Simulation summary

When YLuO3 (P3m1) is calculated with GGA-PBE, the reciprocal of the direction-averaged inverse hole effective mass is 0.838 m_e, the G_VRH is 40.37 GPa, the aggregate Young's modulus Y (VRH) is 110.9 GPa, the elastic stiffness coefficient c11 is 251.2 GPa and the elastic stiffness coefficient c12 is 144.5 GPa.
We ran HSE03 on a 2D sheet of SnAsSe3 (remark: doubtful: the k-points may have missed a band edge, or a crossing of bands) and found that its calculated energy band gap is 0.97 eV.
We ran MACE-MPA-0 (machine-learned potential) on Zn4SnSe5 (R-3m) (remark: without LO-TO splitting) and found that its highest phonon wavenumber at q = 0 (without LO–TO splitting) is 172 cm⁻¹.
When BaO (P4/nmm, tetragonal) (on the lattice of PbO) is calculated with HSE06, the calculated minimum vertical band gap is 3.560 eV. Experimentally, unstrained BaO (NaCl type, Fm-3m) has a smallest direct gap of 3.98 eV (single crystal, 2 K, direct gap at X point).
We ran LDA on CaCl2-type CaBr2 and found that its cell volume per atom is 29.8 A^3/atom. As measured, it has a volume of 32.74 Å³/atom (diffraction).
We ran GGA-PBEsol on NaCuO (P4/mmm, tetragonal) (remark: doubtful) and found that its reciprocal of the direction-averaged inverse hole effective mass is 1.844 m_e.
When In3AsSb2 (I-4m2) (+2.25% biaxial strain in the (001) plane) is calculated with r²SCAN, the total energy per atom referenced to zero strain is 6.362 meV/atom and the mean in-plane stress σ_∥ (positive = tensile) is 1.362 GPa.
When LaFe2Al10 (Cmcm, orthorhombic) is calculated with GGA-PBE, the net magnetic moment μ is 0.00 μB per atom.
We ran GGA-PBE on Sn2GeN4 (P2_1/m, monoclinic) and found that its cell volume per atom is 15.8 A^3/atom.
We ran GGA-PBEsol on rock-salt TaC (Fm-3m) and found that its lattice parameter a is 4.443 Å, its density is 14.61 g/cm^3, its average distance from each atom to its closest neighbor is 2.222 Å and its smallest separation between any tantalum atom and another atom is 2.222 Å. Measurements on TaC (Fm-3m) find a = 4.45 Å and a density of 14.5 g/cm³ (fcc).
We ran PBE+D3 on Ga3PAsSb (Imm2, orthorhombic) (+2.4% uniaxial strain along [001], other dimensions held) and found that its calculated minimum vertical band gap is 0.256 eV.
When Al2NP (R3m, rhombohedral) (-2.4% biaxial strain in the (0001) plane) is calculated with TPSS, the total energy per atom referenced to zero strain is 12.24 meV/atom and the mean in-plane stress σ_∥ (positive = tensile) is -5.490 GPa.
When Cd3ZnS2Se2 (Pm) (+1.2% biaxial strain in the (001) plane) is calculated with GGA-PBEsol, the lattice parameter a is 7.241 Å, the length of lattice vector b is 4.178 Å, the c-axis lattice parameter is 7.128 Å, the density is 5.120 g/cm^3, the average distance from each atom to its closest neighbor is 2.466 Å and the minimum distance from S to its nearest neighbors is 2.351 Å.
We ran PET-OMat-S (machine-learned potential) on NiInSi (I4mm, tetragonal) and found that its cell volume per atom is 16.4 A^3/atom.
We ran GGA-PBE on SrCaTiSnO6 (I-4, tetragonal) (-1% biaxial strain in the (100) plane) and found that its c-axis lattice parameter is 7.988 Å, its density is 5.223 g/cm^3, its average distance from each atom to its closest neighbor is 2.082 Å, its minimum distance from Sr to its nearest neighbors is 2.580 Å, its longest Sr–X distance (X = first-shell neighbor) is 3.084 Å and its perpendicular strain ε_⊥ along the (100) normal is 0.794 %.
We ran GGA-PBE on LiAuB2C2 (P-3m1, trigonal) (on the lattice of LiAgB2C2) and found that its average distance from each atom to its closest neighbor is 1.910 Å and its mean bond length between the Au site and its 18 nearest neighbours is 2.834 Å.